First-principles data

PBE+D3(BJ) run on Na2HgO2 (I4/mmm), -3% biaxial strain in the (001) plane finished: theoretical smallest direct gap = 1.695 eV
DFT (PBEsol) run on alpha-Cr, at 6 GPa finished: lattice parameter a = 2.793 Å, mass per unit volume = 7.924 g/cm^3, average nearest-neighbor distance ⟨dNN⟩ = 2.419 Å, shortest Cr–neighbor distance in the first coordination shell = 2.419 Å, longest Cr bond length in the first coordination shell = 2.419 Å, relative volume variation = -2.013 %; vs lab value: Cr (Im-3m) at ambient pressure: density = 7.19 g/cm³ (wrought metal); Cr (bcc, Im-3m) at ambient pressure: a = 2.89 Å
DFT (PBEsol) run on cubic Cs2HfI6 (Fm-3m, no. 225) finished: minimum optical phonon frequency ω_min at the Γ point (imaginary modes negative) = 14.59 1/cm
DFT (PBEsol) run on rock-salt YS, (001)-plane biaxial strain: +1.6%, cell clamped out of plane finished: intrinsic resistivity at 300 K = 24.0 μΩ·cm
r2SCAN meta-GGA run on monoclinic NbMo (P2_1/m, no. 11) finished: average DOS within approximately ±0.2 eV of the Fermi level = 0.614 states/eV per atom, mean carrier speed at the Fermi energy = 6.564 10⁵ m/s, Hill shear modulus = 72.84 GPa, aggregate Young's modulus Y (VRH) = 196.9 GPa, isotropically averaged Drude plasma energy = 7.827 eV, ρ0λ averaged over transport directions = 6.946 10⁻¹⁶ Ω m²
r2SCAN meta-GGA run on tetragonal Ga2AlNAs2 (I-4m2, no. 119) finished: average electron effective mass = 0.07 m_e
DFT (PBE) run on rock-salt CaTe finished: volume per atom = 32.7 Å^3/atom; vs lab value: volume = 31.93 Å³/atom (diffraction)
r2SCAN meta-GGA run on rhombohedral BaCO3 (R3m, no. 160) (remark: doubtful) finished: c lattice constant = 8.973 Å
DFT (PBEsol) run on SnSi5 (I-4m2), +3% biaxial strain in the (001) plane, other dimensions held finished: theoretical smallest direct gap = 0.223 eV
DFT (PBEsol) run on tetragonal TiMo2 (I4/mmm, no. 139) finished: C13 = 128.5 GPa, C33 = 344.8 GPa, C44 = 73.77 GPa, isotropically averaged Drude plasma energy = 6.359 eV, intraband plasma energy for polarisation parallel to the basal plane = 7.079 eV, ωp ∥ c = 4.595 eV
DFT (PBE) run on tetragonal TiMoC (I4_1md, no. 109) finished: volume per atom = 13.0 Å^3/atom
PET-OMAD-S (machine-learned potential) run on orthorhombic InGaAlSb3 (Imm2, no. 44) (remark: without LO-TO splitting) finished: highest optical phonon frequency at Γ = 313 1/cm
mBJ run on trigonal HgZn2Se2Te (P3m1, no. 156) finished: directional harmonic mean hole mass ⟨1/mh*⟩⁻¹ = 0.281 m_e
WC run on tetragonal CaCu2Si2 (I4/mmm, no. 139), same cell size and shape as SrCu2Si2 finished: average DOS within approximately ±0.2 eV of the Fermi level = 0.313 states/eV per atom
PET-MAD-S 1.6 (machine-learned potential) run on TaW2CN2 (P-6m2) finished: volume per atom = 10.5 Å^3/atom
PET-OMAD-S (machine-learned potential) run on B2 ScZn finished: vL (polycrystal) = 5.046 km/s, polycrystalline transverse sound velocity = 2.843 km/s, θD from the mean sound velocity = 359.5 K
optB88-vdW run on trigonal GaAl2NP2 (P3m1, no. 156), -1.5% (0001) biaxial strain (remark: doubtful: the gap is so narrow that the bands may be crossed or inverted) finished: theoretical band gap Eg = 0.13 eV
rev-vdW-DF2 run on hcp Zn, +3.6% axial strain along [11-20] at fixed cross-section (remark: doubtful) finished: strain energy Es = 9.282 meV per atom
r2SCAN meta-GGA run on CsCl-type LaTl (Pm-3m, no. 221) finished: average DOS within approximately ±0.2 eV of the Fermi level = 0.750 states/eV per atom, mean carrier speed at the Fermi energy = 3.122 10⁵ m/s
DFT (PBEsol) run on wurtzite ZnS, +0.5% uniaxial deformation along [0001] finished: Hill shear modulus = 33.98 GPa, aggregate Young's modulus Y (VRH) = 89.09 GPa, C11 = 126.5 GPa, C12 = 59.94 GPa, C13 = 45.92 GPa; vs lab value: unstrained ZnS (P63mc): shear modulus = 33.3 GPa (single crystal), Young's modulus = 87.3 GPa (single crystal), C11 = 131.2 GPa, C12 = 59 GPa (single crystal, ultrasonic), C13 = 50.9 GPa
DFT (PBE) run on AlN, +1.2% uniaxial deformation along [1-100] finished: theoretical band gap Eg = 3.91 eV; vs lab value: unstrained AlN (P63mc): band gap = 6.1 eV
DFT (PBEsol) run on vacancy-ordered double perovskite Cs2PtCl6 (remark: without LO-TO splitting) finished: highest optical phonon frequency at Γ = 332 1/cm; vs lab value: highest zone-centre phonon = 338.9 cm⁻¹ (low-temperature Raman)
DFT (PBEsol) run on trigonal K2PdC2 (P-3m1, no. 164), +1% uniaxial deformation along [0001] finished: strain energy Es = 1.907 meV per atom, axial stress under uniaxial loading (tensile positive) = 2.606 GPa
HSE06@PBE run on BN (F-43m), at 4 GPa finished: theoretical smallest direct gap = 10.67 eV; vs lab value: BN (hexagonal (h-BN), P63/mmc): smallest direct gap = 6.4 eV (film, 300 K, photocurrent spectroscopy)